formula	symmetry	case	functional	atomic volume [Å^3/atom]	lab value
copper indium ditelluride (CuInTe2)	R3m	-1.6% biaxial strain in the (0001) plane	DFT (PBEsol)	28.7	unstrained CuInTe2 (I-42d): volume = 29.33 Å³/atom (diffraction)
ordered Na0.5Li0.5Te	P3m1	-	WC	28.4	-
Pb3Zr2S7	I4/mmm	-	DFT (PBEsol)	24.4	-
ordered Cs0.5Rb0.5BiF4	P2/m	-1% biaxial strain in the (010) plane	CHGNet 0.3.0 (machine-learned potential)	19.3	-
CsRbAgInCl6	F-43m	-	DFT-LDA	26.2	-
ordered W0.6Mo0.4	Fmmm	-2% biaxial strain in the (001) plane	DFT (PBEsol)	15.2	-
pilsenite (Bi4Te3)	-	-	DFT (PBE)	36.0	volume = 34.22 Å³/atom (diffraction)
Mg2C2O3S3	C2	-	DFT (PBE)	18.6	-
wurtzite aluminium nitride	-	-4.5% biaxial strain in the (11-20) plane	DFT (PBE)	10.0	unstrained AlN (P63mc): volume = 10.43 Å³/atom (diffraction)
AlB3N4	Pmm2	at 3 GPa	CHGNet 0.3.0+D3(BJ) (machine-learned potential)	9.2	-
Zr2Ti2NbN5	C2/m	-2% biaxial strain in the (001) plane	PET-MAD-S 1.6 (machine-learned potential)	10.6	-
zinc-blende CdS	F-43m	-	PET-OMat-S (machine-learned potential)	26.1	volume = 24.81 Å³/atom (diffraction)
BaCuZrO4	I4mm	at 4 GPa	MACE-MPA-0 (machine-learned potential)	13.6	-
TiZrO4	R-3m	at 10 GPa	DFT (r2SCAN)	9.8	-
Lu2BiAlO6	I4/m	-	SevenNet-0 (machine-learned potential)	12.9	-
NaCl-type calcium monoselenide	-	-	DFT (r2SCAN)	26.1	-
SnBiSbSe4	R3m	-	DFT-LDA	26.2	-
B2NSb	P-6m2	-	DFT-LDA	14.3	-
SnSi2	I41/amd	-	DFT-LDA	19.1	-
InAl5As2Sb4	P3m1	-	DFT (r2SCAN)	28.2	-
ordered Cd0.5Zn0.5SnO3	R3	R3 order with 46% unlike pairs	r2SCAN+rVV10	12.0	-
Er2Co7B3	P6/mmm	-	DFT (PBE)	11.5	-
Ru4Pt2NiAl7	P4mm	-	DFT (PBEsol)	13.3	-
LiNa2CuSe2	P-6m2	-	AM05	20.1	-
Co2AgCu	P2/m	+0.75% biaxial strain in the (001) plane	PET-OMat-S (machine-learned potential)	13.1	-
ZrWSe4	Pc	-	DFT (r2SCAN)	22.5	-
Ti2NbTa2C5	R3m	-	PET-OMAD-S (machine-learned potential)	10.5	-
ordered HgS0.5Se0.5	P3m1	-	DFT (PBE)	28.9	-
YSc3InN5	Cm	+2% biaxial strain in the (010) plane	DFT (PBEsol)	12.5	-
ordered Si0.25Sn0.75Se2	Cmmm	at 1 GPa	PET-OMAD-S (machine-learned potential)	24.6	-
Ge3Si5	Pmm2	-	GFN1-xTB (tight binding)	22.8	-
TiWAl	P-6m2	at 5 GPa	DFT (PBEsol)	15.1	-